Simulation summary

| compound | symmetry | case | measured | functional | remark | volume [Å³/atom] |
|---|---|---|---|---|---|---|
| Nb7Mn | I4/mmm | - | - | PET-OMat-S (machine-learned potential) | - | 17 |
| Ge2Mg2S3Te | Cm | - | - | PET-MAD-S 1.6 (machine-learned potential) | - | 22 |
| Ba2Pd4AuSb3 | P-4m2 | - | - | SevenNet-l3i5 (machine-learned potential) | - | 25 |
| 2H-tungsten(IV) sulfide | - | - | volume = 17.68 Å³/atom (diffraction) | r²SCAN+D3(BJ) | - | 18 |
| rock-salt YSe | Fm-3m | -0.8% uniaxial strain along [001] | unstrained YSe (Fm-3m): volume = 23.19 Å³/atom (diffraction) | LDA | - | 22 |
| Ag2CuIn2 | C2/m | - | - | LDA | - | 17 |
| PbCd4S3Se2 | C2/m | - | - | PET-OMat-S (machine-learned potential) | - | 23 |
| copper(I) tetrathiophosphate (Cu3PS4) | I-42m | - | Cu3PS4 (Pmn21): volume = 17.52 Å³/atom (diffraction) | PBEsol | - | 17 |
| In4AsSb3 | Amm2 | - | - | PET-OMat-S (machine-learned potential) | - | 35 |
| Ba6SSe3Te2 | C2/m | -1.6% biaxial strain in the (100) plane | - | r2SCAN | - | 37 |
| Pd6Si | P4/mmm | - | - | LDA | - | 14 |
| Ba5Sb2OSe | P4/mmm | - | - | SevenNet-0 (machine-learned potential) | - | 39 |
| Mg2Pb3Se4Te | Imm2 | - | - | HSE06 | - | 35 |
| MgCdGe2P3As | P1 | - | - | PBEsol | - | 23 |
| Hf3Zr3CoBi2 | P-62m | -0.5% biaxial strain in the (0001) plane | - | PET-MAD-S 1.6 (machine-learned potential) | - | 22 |
| Hg3Zn2Se5 | Cm | +1% uniaxial strain along [100] | - | PET-MAD-S 1.6 (machine-learned potential) | - | 27 |
| SrCuMnGe2 | I-4m2 | - | - | HSE06 | - | 20 |
| B19 MoIr | Pmma | - | volume = 14.64 Å³/atom (diffraction) | OFR2 | - | 15 |
| HfFeSb | P63mc | - | - | SCAN+rVV10 | doubtful | 18 |
| C14H12F12I2N2 | P-1 | - | volume = 12.08 Å³/atom (90 K, diffraction) | r²SCAN+D3(BJ) | - | 12 |
| MnP-type iridium monosilicide | Pnma | +1.5% biaxial strain in the (001) plane | unstrained IrSi (Pnma): volume = 13.99 Å³/atom (diffraction) | r2SCAN | - | 14 |
| PtS2 | R-3m | at 6 GPa | PtS2 (P-3m1) at ambient pressure: volume = 18.26 Å³/atom (diffraction) | LDA | - | 19 |
| ZrTaSe2Te2 | P-3m1 | - | - | HSE06+D3(BJ) | - | 24 |
| PuAl3 | R-3m | +2.4% uniaxial strain along [11-20] | - | PBEsol | not the ground state | 19 |
| FeIr2Rh | I-4m2 | - | - | SevenNet-l3i5 (machine-learned potential) | - | 14 |
| Ag2CrO2 | P-3m1 | spins parallel | - | r2SCAN | - | 13 |
| BaAgIn6 | P4/mmm | - | - | SOGGA | - | 26 |
| Pt2Ni3Si4 | P3m1 | - | - | HSE06 | doubtful: it relaxed to a cell whose proportions differ from the given one's by over 8% | 14 |
| CrAl | Cmcm | - | - | PBEsol | - | 13 |
| IrRhSi2 | P21/m | -1% biaxial strain in the (010) plane | - | SevenNet-l3i5 (machine-learned potential) | - | 14 |
| Y2AuMg | Fm-3m | - | - | PET-OMat-S (machine-learned potential) | - | 25 |
| CaLiBi | P63/mmc | - | - | r²SCAN+SOC | - | 26 |